Simulation summary

* L21 TaCo$_{2}$Al, (110) biaxial strain, ε = -2%: EAM (force field) energy relative to the unstrained cell 7.300 meV/atom, mean in-plane stress, positive in tension -4.553 GPa
* LuFe$_{4}$Zn$_{8}$ [Fmm2, orthorhombic]: GGA-PBE lattice constant a 5.053 Å, lattice constant b 12.23 Å, lattice constant c 12.28 Å
* Cd$_{8}$S$_{3}$Se$_{4}$Te [P4/mmm, tetragonal]: r²SCAN density 6.543 g/cm³, mean distance to the nearest neighbour 2.747 Å, lattice constant a 4.017 Å, lattice constant c 22.63 Å, mean distance from the Cd site to its 6 nearest neighbours 2.837 Å
* GaSb-I, (001) biaxial strain, ε = -0.8%: PET-OMAD-S (machine-learned potential) lowest optical phonon at the zone centre (negative if imaginary) 216.2 cm⁻¹
* Ti5Pt3Ni2Ge5 [C2], at 15 GPa: SOGGA volume 14.9 Å³ per atom
* Pu$_{2}$SOF$_{2}$ [P$\bar{4}$m2, tetragonal], 33% unlike-species pairs, P$\bar{4}$m2 ordering: GGA-PBEsol volume 17.0 Å³ per atom
* LaCuAl [P$\bar{6}$m2, hexagonal]: rev-vdW-DF2 volume 22.4 Å³ per atom
* Fe3Al [Fm-3m], +1.5% uniaxial strain along [110]: MEAM (force field) volume 12.0 Å³ per atom
* Ti$_{3}$Sn$_{2}$N$_{5}$ [C2/m, monoclinic], (010) biaxial strain, ε = -1%: r²SCAN volume 12.3 Å³ per atom
* AlHf$_{2}$NbO$_{8}$ [I$\bar{4}$m2, tetragonal], (001) biaxial strain, ε = -0.8%: HSE lattice constant a 6.648 Å, lattice constant c 6.412 Å, density 7.089 g/cm³, mean distance to the nearest neighbour 1.832 Å, shortest distance from O to its first shell of neighbours 1.761 Å, longest distance from O to its first shell of neighbours 1.808 Å
* FeO [I4/mmm, tetragonal], in the FeN lattice: r²SCAN magnetic moment 0.00 μB per atom
* FrAgCu2S2 [C2/m], C2/m order with 33% unlike pairs: r²SCAN density 4.851 g/cm³, mean distance to the nearest neighbour 2.444 Å, lattice constant a 9.418 Å, lattice constant b 5.730 Å, lattice constant c 13.25 Å, β of the conventional cell 90.08 °
* SnCu2SbBi2 [Cm]: BEEF-vdW formation energy 0.10 eV per atom
* Fe$_{4}$PdAl$_{2}$ [R$\bar{3}$m, rhombohedral], 2 GPa: PBEsol+DMFT largest lasting moment of a d shell in the paramagnet 1.959 μB, largest instantaneous moment of a d shell 2.412 μB
* ZnSiSbP [I2$_{1}$2$_{1}$2$_{1}$, orthorhombic]: GGA-PBEsol formation energy -0.06 eV per atom
* Mn2Rh3Sb [P-3m1], +3% biaxial strain in the (0001) plane: mBEEF density of states within about 0.2 eV of the Fermi level 0.307 states/eV per atom, spin polarisation near the Fermi level 73.38 %, largest spin moment on one atom 4.092 μB
* NbMnPtAl [F-43m]: r²SCAN (remark: doubtful: the cell is unstable against strain in DFT) shear modulus (Hill average) 21.20 GPa, Young's modulus (Hill average) 60.70 GPa, elastic constant C11 147.3 GPa, elastic constant C12 147.0 GPa, elastic constant C44 69.94 GPa, Poisson's ratio (Hill average) 0.431
* Mo$_{4}$W$_{5}$ [P$\bar{3}$m1, trigonal]: r²SCAN bulk modulus 299 GPa
* alpha-SeO$_{2}$: PBE0 theoretical band gap 5.76 eV
* V$_{3}$CoNi$_{2}$Si$_{3}$ [P3m1, trigonal]: r²SCAN formation energy -0.08 eV per atom
* monoclinic Sc$_{2}$O$_{3}$: GGA-PBEsol volume 11.0 Å³ per atom; vs observed: Sc2O3 (Ia-3): volume 11.92 Å³/atom (diffraction)
* Mg$_{2}$Sc$_{2}$Co [I4/mmm, tetragonal], 4 GPa: LDA volume 17.6 Å³ per atom
* CrP$_{2}$Se$_{6}$ [R3, rhombohedral], (0001) biaxial strain, ε = +3%: HSE theoretical band gap 0.00 eV
* C$_{4}$H$_{10}$O [P1, triclinic], 6 GPa: rVV10 volume 5.9 Å³ per atom; vs observed: C4H10O (P1) at ambient pressure: volume 7.99 Å³/atom (110 K, diffraction)